Calculated properties

[DFT-PBEsol] zinc-blende BP (F-43m), +1.5% uniaxial strain along [111]: Hill shear modulus = 161.2 GPa, modulus of elasticity (Hill average) = 363.1 GPa, total energy per atom referenced to zero strain = 2.955 meV/atom, σ (uniaxial, tension positive) = 6.001 GPa, Poisson's ratio (Voigt–Reuss–Hill average) = 0.126 [lab value: unstrained BP (F-43m): shear modulus 157 GPa (polycrystal, derived from nanoindentation modulus and X-ray bulk modulus), Young's modulus 324 GPa, Poisson's ratio 0.15 (polycrystal, derived from nanoindentation modulus and X-ray bulk modulus)]
[PET-OMAD-S (machine-learned potential)] wurtzite zinc sulfide, at 5 gigapascals: Hill shear modulus = 33.42 GPa, modulus of elasticity (Hill average) = 89.99 GPa, elastic stiffness coefficient c11 = 144.4 GPa, elastic stiffness coefficient c12 = 79.75 GPa, elastic stiffness coefficient c13 = 64.21 GPa, elastic stiffness coefficient c33 = 173.8 GPa [lab value: ZnS (P63mc) at ambient pressure: shear modulus 33.3 GPa (single crystal), Young's modulus 87.3 GPa (single crystal), C11 122 GPa (single crystal, ultrasonic), C12 60 GPa (single crystal, ultrasonic), C13 45 GPa (single crystal, ultrasonic), C33 140 GPa (single crystal, ultrasonic)]